Computed values

vdW-DF-cx predicts that a (11-20) surface slab of N1 Sn1 Ti2 (≈8-Å-thick layer with the outermost Sn substituted by Ge, indices in the ordered crystal's lattice basis) has a computed VBM–CBM gap of 0.0 eV.
PBEsol gives the (110) surface of Y5GaAl4 in P4/mmm (5.0 Å film) a computed VBM–CBM gap of 0.0 eV.
PBEsol gives a (001) surface slab of Cr1 P4 (≈11 Å thick, P → As substitution at the outermost P sites) a computed VBM–CBM gap of 0.0 eV.
HSE06 predicts that double perovskite Ca2AlTaO6 has a computed VBM–CBM gap of 5.9 eV.
r2SCAN gives tetragonal Ge1 Zr2 (100) in I4/mmm (7.8 Å thick layer) a computed VBM–CBM gap of 0.0 eV.
WC gives Ba4Mg4Bi2SbAsH4 in Pm a computed VBM–CBM gap of 0.7 eV.
DD-RSH-CAM gives galena (PbS) a computed VBM–CBM gap of 0.6 eV. As measured, PbS (Fm-3m) has a band gap of 0.41 eV (direct).
PBEsol predicts that NaLi2Sb in Fm-3m has a computed VBM–CBM gap of 0.7 eV.
SCAN predicts that BaTaNO2 in Imma has a computed VBM–CBM gap of 0.8 eV. As measured, BaTaNO2 (cubic perovskite, Pm-3m) has a band gap of 1.8 eV (powder, diffuse reflectance).
HSEsol predicts that PbFCl-type PbFI has a computed VBM–CBM gap of 2.5 eV.
HSE06 gives a 2D sheet of monoclinic Br2 Cd1 O2 Sn2 in C2/m (1-layer) a computed VBM–CBM gap of 3.3 eV.
HSE12 gives a 2D sheet of rhombohedral Hf1 Te2 in R-3m (2 layers thick) (remark: doubtful) a computed VBM–CBM gap of 0.2 eV.
rVV10 gives monoclinic Ge3 Nb1 Si1 Ti1 (100) in C2 (8.6 Å thick layer) a computed VBM–CBM gap of 0.0 eV.
HSE06 gives a (11-20) surface slab of Ni1 Sn1 (≈14 Å thick, Sn → Ge substitution at the outermost Sn sites) a computed VBM–CBM gap of 0.0 eV.
MVS gives Bi2S3 in P31c a computed VBM–CBM gap of 1.2 eV. In experiments on Bi2S3 (Pnma), the band gap is 1.3 eV (direct).
PBEsol predicts that monoclinic Al1 Bi1 Te3 in P2_1/m (remark: doubtful: the gap is so narrow that the bands may be crossed or inverted) has a computed VBM–CBM gap of 0.1 eV.
HSE06 predicts that Heusler YCu2In (110) (6.9 Å thick layer) has a computed VBM–CBM gap of 0.0 eV.
HSE06 gives a (001) surface slab of Bi1 Ti1 Zn1 (approximately 14 Å in thickness, {001}-oriented in the parent tetragonal frame, antimony in place of the outermost bismuth) a computed VBM–CBM gap of 0.0 eV.
HISS gives cubic Co1 Ga1 Ru1 Ta1 in F-43m a computed VBM–CBM gap of 0.0 eV.
HSE06+D3 gives monoclinic Br2 Ti1 in Cm a computed VBM–CBM gap of 1.1 eV.
HISS predicts that the (100) surface of Cs2TlVSe4 in I-42m (4.2 Å film) has a computed VBM–CBM gap of 2.9 eV.
HSE06 predicts that monoclinic Fe1 N6 Ti5 (010) in C2/m (13.4 Å thick layer) (remark: not the ground state) has a computed VBM–CBM gap of 0.0 eV.
HSE03 gives trigonal As2 Ge2 K1 Na1 (11-20) in P3m1 (5.7 Å thick layer) a computed VBM–CBM gap of 1.2 eV.
HSE06 predicts that SrNi4Sn2 in I4/mcm has a computed VBM–CBM gap of 0.0 eV.